Calculated properties

tetragonal MnLa2Sb4 (No. 115), neutral lanthanum self-interstitial (La_i), relative to the pure elements, supercell of 28 atoms | DFT-PBEsol | E_f: 0.79 eV
rhombohedral Co3Fe3O8 (No. 166), vanadium dopant on an iron site (6-fold site), substituted fraction x = 1/6 | DFT-PBEsol (remark: doubtful) | lattice parameter a: 5.726 angstrom | unit-cell parameter c: 13.89 angstrom | average of the 6 shortest interatomic distances from the doping site: 1.955 angstrom | change in average atomic volume: 1.116 %
pyrite-type SiP2 (Pa-3) | PET-OMat-S (machine-learned potential) | V/N: 15.7 Å^3/atom [experiment: volume 15.28 Å³/atom (diffraction)]
InAlAs2 (P-3m1) | DFT-r2SCAN | V/N: 20.7 Å^3/atom
rhombohedral AlInPAs (No. 160), neutral aluminum self-interstitial (Al_i), relative to the pure elements, supercell of 28 atoms | PET-OMat-S (machine-learned potential) | E_f: 2.42 eV
tetragonal CaSrSbI (No. 123) | DFT-PBEsol (remark: without LO-TO splitting) | ω_max(Γ): 167 cm⁻¹
Ga2AlP3 (I-4m2), (100) surface, 3.9 Å film | DFT-PBEsol | average nearest-neighbour interatomic distance: 2.286 angstrom | film thickness measured between the outermost atomic centers: 3.385 angstrom | separation of the closest pair of atoms: 2.281 angstrom
GeSi5 (P3m1) | PBE0@PBE | computed maximum gap around the Fermi energy: 1.560 eV | computed E_LUMO − E_HOMO: 1.560 eV
trigonal Sn2NiAg (No. 164), (10-10) surface, 7.2 Å thick layer | DFT-PBE | average nearest-neighbour interatomic distance: 2.599 angstrom | film thickness measured between the outermost atomic centers: 5.564 angstrom | separation of the closest pair of atoms: 2.548 angstrom
orthorhombic Ti2ZrPb3O9 (No. 25), neutral zirconium-on-lead antisite (ZrPb) (site 2 of 2), relative to the pure elements, supercell of 30 atoms | AM05 (remark: doubtful: it includes the strain energy of another functional's geometry) | E_f: -2.09 eV
monoclinic ScGaO3 (No. 12) | DFT-PBE | V/N: 12.2 Å^3/atom
Ga6Te3SeS2, two-dimensional structure | PET-MAD-S 1.6 (machine-learned potential) (remark: doubtful: the cell and its end members may not have kept one structure) | ΔE_mix vs. isostructural 2D Ga2TeSe and 2D Ga2TeS: -0.518 meV per atom
rhombohedral GaBSb2 (No. 160), (11-20) surface, 8.0 Å thick layer | DFT-r2SCAN | ionization potential: 4.82 eV
CrGaO3 (R3c), neutral Cr vacancy, 40-atom cell, from the pure elements | DFT-PBEsol | E_f: 4.33 eV
monoclinic InBi2SbTe6 (No. 8), two-dimensional structure, number of layers: 2 | PET-OMAD-S+D3(BJ) (machine-learned potential) | energy of cleavage: 0.75 J m⁻²
Y2InCu (P4/mmm), neutral Cu vacancy, 32-atom cell, from the pure elements | MACE-MPA-0 (machine-learned potential) | E_f: 0.92 eV